| Compound | Space group | Case | Method | Remark | Calculated electronic band gap [eV] | experimental value |
|---|---|---|---|---|---|---|
| In₅Ni₆Pd | Imm2 | (001) biaxial strain, ε = +2% | PW91 | - | 0.00 | - |
| Sn | Fm3̄m | - | WC | - | 0.00 | Sn (Fd-3m): band gap = 0 eV (at an unstated temperature) |
| Hf2TiO6 | Immm | - | DFT-PBE | - | 1.73 | - |
| 1T-HfSe2 | P-3m1 | - | DFT (LDA) | doubtful: the gap is so narrow that the bands may be crossed or inverted | 0.06 | band gap = 1.13 eV (CdI2 type, indirect, optical absorption) |
| PdAs₆H₁₂O₄ | C2/m | - | revTPSS | - | 1.16 | - |
| Hf₃SnO₈ | P3m1 | (0001) biaxial strain, ε = +0.8% | DFT-PBE | - | 4.02 | - |
| SnMg₂Se₆O | - | ultrathin sheet | HSE06@PBE | - | 2.53 | - |
| In₂CdSe₄ | Fmm2 | - | WC | - | 0.61 | In2CdSe4 (phase not stated): band gap = 1.51 eV (indirect) |
| wurtzite GaAs | - | ε_[112̄0] = +2.4%, uniaxial | DFT-PBE | - | 0.00 | unstrained GaAs (zincblende, F-43m): band gap = 1.42 eV (300 K, spectroscopic ellipsometry) |
| AlSc₄N₅ | I4/mmm | - | WC | doubtful: the gap is so narrow that the bands may be crossed or inverted | 0.03 | - |
| InGaNAs | Pmm2 | -3% biaxial strain in the (100) plane | DFT-PBEsol | - | 0.00 | - |
| Ca₂Sr₂As₂O | Cmm2 | (100) biaxial strain, ε = -1% | PBE0@PBE | - | 2.64 | - |
| SiGe | P2₁/m | (001) biaxial strain, ε_∥ = +2.4%, ε_⊥ = 0 | DFT-PBE | - | 0.27 | Si0.5Ge0.5 (alloy, amorphous): optical gap = 1.45 eV (film, hydrogenated a-Si,Ge:H, about 50 at.% Ge, glow discharge, Tauc plot) |
| WO₃ | Pm3̄m | - | HSE06@PBE | - | 2.17 | WO3 (P21/c): band gap = 2.76 eV |
| WHfO₄ | P2₁ | ε = +3.6% along [100], all other strain components zero | DFT-PBE | - | 0.00 | - |
| Zr₃HfO₈ | C222 | - | DFT-HSE06 | - | 5.65 | - |
| PbZrSr₂O₆ | P4/mmm | - | DFT (LDA) | - | 0.36 | - |
| MgGeN₂ | R3m | (0001) biaxial strain, ε = -1% | DFT-PBEsol | - | 0.17 | MgGeN2 (Pna21): band gap = 4.28 eV (film, optical transmittance) |
| AlBiSc₂O₆ | P6̄m2 | under an applied pressure of 16 GPa | GW (G0W0@PBEsol) | - | 2.42 | - |
| SnSi₁₁ | C222 | lattice parameters set to GeSi₁₁ values | DFT-r2SCAN | - | 0.00 | - |
| Ca2LaCP | P4mm | +0.75% biaxial strain in the (001) plane | rev-vdW-DF2 | - | 0.00 | - |
| GaIn₃Te₂Se₂ | P3m1 | ε_[11̄00] = -0.5%, uniaxial | PBE+D3(BJ) | - | 0.21 | - |
| Nb₄Ta₂AsP₅ | Cm | ε_[010] = +2%, uniaxial | DFT-r2SCAN | - | 0.00 | - |
| Sb₄SeTe₅ | P1 | (010) biaxial strain, ε = -1% | DFT-HSE06 | - | 0.30 | - |